Calculated properties

| compound | symmetry | case | functional | result | measured |
|---|---|---|---|---|---|
| NiAgRh2 | I4/mmm | - | PBE | electronic density of states near the Fermi level (within about 0.2 eV) 1.367 states/eV per atom; average electron speed at the Fermi level 3.091 10⁵ m/s; spin polarization near E_F -2.63 %; maximum spin magnetic moment on a single atom 0.577 μ_B | - |
| half-Heusler PtTiGe | #216 | pressure: 12 GPa | PBEsol | unit cell dimension a 5.798 Å; volumetric mass density 10.76 g/cm3; mean distance to the closest neighbouring atom 2.510 Å; shortest Ge–X distance (X in the first shell) 2.510 Å; longest Ge–neighbour distance in the first coordination sphere 2.510 Å; volume change -5.999 % | PtTiGe (F-43m) at ambient pressure: a = 5.935 Å (powder, diffraction) |
| NiAs-type BiNi | #194 | - | PBEsol | electronic density of states near the Fermi level (within about 0.2 eV) 0.636 states/eV per atom; average electron speed at the Fermi level 6.206 10⁵ m/s; Voigt–Reuss–Hill shear modulus 44.16 GPa; isotropic Young's modulus in the Voigt–Reuss–Hill (VRH) scheme 116.3 GPa; single-crystal elastic constant C11 154.6 GPa; single-crystal elastic constant C12 76.77 GPa | - |
| Be | P63/mmc | - | PBEsol | atomic volume 7.9 Å^3/atom | volume = 8.11 Å³/atom (diffraction) |
| MgCdSe2 | P-4m2 | - | PET-MAD-S 1.6 (machine-learned potential) | single-crystal elastic constant C44 24.91 GPa; Poisson's ratio from the Hill-averaged bulk and shear moduli 0.341; longitudinal sound velocity v_l (polycrystalline) 3.985 km/s; shear sound speed (polycrystalline) 1.960 km/s; Debye temperature from elastic wave velocities 217.1 K | - |
| InTiN2 | #129 | 2/2 superlattice | PBE | ΔE_f -0.58 eV atom⁻¹ | - |
| HfNi2Ga | Fm-3m | on the lattice of TaNi2Ga | LDA | electronic density of states near the Fermi level (within about 0.2 eV) 0.669 states/eV per atom; average electron speed at the Fermi level 3.658 10⁵ m/s; maximum spin magnetic moment on a single atom 0.000 μ_B | - |
| wurtzite GaN | - | uniaxial strain ε = -3% along [0001] | PBE+rVV10L | atomic volume 11.4 Å^3/atom | unstrained GaN (P63mc): volume = 11.52 Å³/atom (diffraction) |